Calculated properties

Compound & Space group & System & Functional & Remark & Result & experiment \\
\hline
TiAgAl2 & P4mm & neutral Al vacancy (next to 8 Al and 4 Ti), 32-atom cell, from the pure elements & SG4 & doubtful: it includes the strain energy of another functional's geometry & ΔEf 1.8 eV & - \\
orthorhombic MnFe3B4 & Pmm2 & zinc on the iron site (site 3 of 3), substitution level 1/12 & GGA-PBEsol & - & length of lattice vector a 2.885 Å; cell parameter along the b axis 2.945 Å; unit-cell parameter c 7.423 Å; mean distance between the dopant and its 7 nearest neighbours 2.231 Å; lattice volume change on a per-atom basis 0.852 % & - \\
rhombohedral Pb2O3 (lead sesquioxide) & R-3 & antimony on the lead site (6-fold site), substitution level 1/16 & HSE & doubtful: it includes the strain energy of another functional's geometry & substitution energy E_sub -1.2 eV & - \\
tetragonal NiAlNO(101) & P4/nmm & 9.4 Å thick film & HSE & - & WF 4.1 eV & - \\
MoO2Cl2 (molybdenum dichloride dioxide) & - & fluorine on the oxygen site (site 2 of 2) in a sheet, substitution level 1/8 & HSEsol & - & E_vac − E_CBM 5.6 eV & - \\
tetragonal ZrWN & P4/nmm & phosphorus on the nitrogen site, substitution level 1/8 & MS0 & doubtful: it includes the strain energy of another functional's geometry & substitution energy E_sub 1.6 eV & - \\
tetragonal Ti2PtNiCu2Al2 & P-4m2 & tungsten on the titanium site, substitution level 1/8 & r²SCAN & - & electronic density of states near the Fermi level (within about 0.4 eV) 0.349 states/eV per atom & - \\
Mo4STe7 & P1 & neutral Mo vacancy (site 2 of 4), 24-atom cell, from the pure elements & optB88-vdW & doubtful: it includes the strain energy of another functional's geometry & ΔEf 2.5 eV & - \\
trigonal ZnIr2Sn2(0001) & P-3m1 & 11.0 Å thick film & HSE & - & electronic density of states near the Fermi level (within about 0.2 eV) 0.301 states/eV per atom & - \\
orthorhombic ScCrO3 (scandium chromite) & Pnma & - & HISS & not the ground state & largest atomic spin magnetic moment 2.581 Bohr magnetons & ordered moment 2.7 μB (for Cr, at 1.5 K, by neutron diffraction, on a powder) \\
rhombohedral Y2NO & R-3m & arsenic on the nitrogen site, substitution level 1/7 & r²SCAN & - & electronic density of states near the Fermi level (within about 0.4 eV) 0.257 states/eV per atom & - \\
Ba3Hf2MnO9 & P-3m1 & neutral Ba vacancy (site 2 of 2), 30-atom cell & r²SCAN & doubtful: the moment doesn't fit the electron count, so bands are partly filled on this k-mesh & total spin magnetic moment of the cell 6.856 Bohr magnetons; largest atomic spin magnetic moment 2.744 Bohr magnetons & - \\
cubic Ba4As & Pm-3m & - & HSE & - & enthalpy of formation -0.6 eV atom⁻¹ & - \\
hexagonal BaZnCO3F2 & P6_3/m & boron on the carbon site, doped with 16.7% boron & HISS & - & calculated max. energy gap near EF 6.122 eV; calculated gap between the highest occupied and lowest unoccupied levels 1.974 eV; total spin magnetic moment of the cell 1 Bohr magnetons; largest atomic spin magnetic moment 0.240 Bohr magnetons & - \\
trigonal RhGe4(10-10) & P3_121 & 14.3 Å thick film & r²SCAN & - & mean nearest-neighbor separation 2.493 Å; film thickness (nucleus to nucleus) 13.22 Å; minimum atomic pair distance r_min 2.362 Å & - \\
rhombohedral TaS2 (tantalum disulfide) & R-3m & - & r2SCAN+SOC & - & electronic density of states near the Fermi level (within about 0.4 eV) 0.464 states/eV per atom & - \\